rutile ZnF2 in P42/mnm, at 6 GPa / DFT-PBEsol (remark: without LO-TO splitting) / ω_max(Γ) 552 cm-1; vs measured: ZnF2 (P42/mnm) at ambient pressure: highest zone-centre phonon = 522 cm⁻¹ (polarized Raman scattering at room temperature)
alpha-lithia, under 5 GPa pressure / DFT-PBEsol (remark: without LO-TO splitting) / ω_max(Γ) 569 cm-1; vs measured: Li2O (antifluorite, Fm-3m) at ambient pressure: highest zone-centre phonon = 520 cm⁻¹ (powder, Raman spectroscopy)
NaNCSe in R3m / PET-OMAD-S (machine-learned potential) (remark: without LO-TO splitting) / ω_max(Γ) 2033 cm-1; vs measured: NaNCSe (Pnma): highest zone-centre phonon = 2101 cm⁻¹ (powder, Raman)
zinc-blende ZnS, (001) biaxial strain, ε = -1.2% / DFT-PBEsol (remark: without LO-TO splitting) / ω_max(Γ) 288 cm-1; vs measured: unstrained ZnS (F-43m): highest zone-centre phonon = 278 cm⁻¹ (at 16 K, by Raman scattering)
delta′-niobium mononitride in P63/mmc / PET-OMAD-S (machine-learned potential) (remark: without LO-TO splitting) / ω_max(Γ) 657 cm-1
B1 lead(II) selenide, +1.2% uniaxial strain parallel to [001] / DFT-PBEsol (remark: without LO-TO splitting) / ω_max(Γ) 52 cm-1; vs measured: unstrained PbSe (NaCl type, Fm-3m): zone-centre TO phonon = 44 cm⁻¹ (77 K)
AlB2-type molybdenum diboride / DFT-PBE (remark: without LO-TO splitting) / ω_max(Γ) 826 cm-1
cubic scandium mononitride / DFT-PBEsol (remark: without LO-TO splitting) / ω_max(Γ) 305 cm-1; vs measured: ScN (Fm-3m): highest zone-centre phonon = 340.7 cm⁻¹ (film, spectroscopic ellipsometry)
cubic GeHg2 in Fm-3m / DFT-PBEsol (remark: without LO-TO splitting) / ω_max(Γ) 89 cm-1
orthorhombic TaTiW2 in Pmmm / DFT-PBEsol (remark: without LO-TO splitting) / ω_max(Γ) 283 cm-1
stannite Cu2GeTe4Zn / DFT-PBEsol (remark: without LO-TO splitting) / ω_max(Γ) 222 cm-1
tetragonal AlRuTi2 in P4/mmm / PET-OMAD-S (machine-learned potential) (remark: without LO-TO splitting) / ω_max(Γ) 328 cm-1
L21 Ag2InY / DFT-PBEsol (remark: without LO-TO splitting) / ω_max(Γ) 164 cm-1
tetragonal Cd2Te3Zn in I-4m2 / PET-OMAD-S (machine-learned potential) (remark: without LO-TO splitting) / ω_max(Γ) 177 cm-1
HfSiO4 in I41/amd / DFT-PBEsol (remark: without LO-TO splitting) / ω_max(Γ) 1017 cm-1; vs measured: highest zone-centre phonon = 1018 cm⁻¹ (Raman spectroscopy)
hexagonal lithium borocarbide in P63/mmc / PET-MAD-S 1.6 (machine-learned potential) (remark: without LO-TO splitting) / ω_max(Γ) 1060 cm-1; vs measured: highest zone-centre phonon = 1167 cm⁻¹ (hexagonal, alternating B-C layers, single crystal, polarized Raman backscattering)
B20 cobalt monosilicide in P213, under 4.5 GPa pressure / DFT-PBEsol (remark: without LO-TO splitting) / ω_max(Γ) 454 cm-1; vs measured: CoSi (P213) at ambient pressure: highest zone-centre phonon = 420 cm⁻¹ (single crystal, infrared reflectivity)
gamma-titanium aluminide in P4/mmm, under 8 GPa pressure / DFT-PBE (remark: without LO-TO splitting) / ω_max(Γ) 337 cm-1
tetragonal CuRhTa2 in I4/mmm / DFT-PBEsol (remark: without LO-TO splitting) / ω_max(Γ) 208 cm-1
α-diplatinum silicide / DFT-r2SCAN (remark: without LO-TO splitting) / ω_max(Γ) 333 cm-1
tetragonal AlMo2Nb in P4/mmm / SevenNet-0 (machine-learned potential) (remark: doubtful: it relaxed to a cell whose proportions differ from the given one's by over 8%; without LO-TO splitting) / ω_max(Γ) 264 cm-1
cubic sodium hydride in Fm-3m / PET-OMAD-S (machine-learned potential) (remark: without LO-TO splitting) / ω_max(Γ) 481 cm-1; vs measured: highest zone-centre phonon = 500.3 cm⁻¹ (powder, zone-centre TO phonon)
tetragonal Ca2N2Zn in I4/mmm, under 4 GPa pressure / DFT-PBE (remark: without LO-TO splitting) / ω_max(Γ) 686 cm-1
tetragonal ordered Hf0.25Zr0.75N in P4/mmm / SevenNet-0 (machine-learned potential) (remark: without LO-TO splitting) / ω_max(Γ) 447 cm-1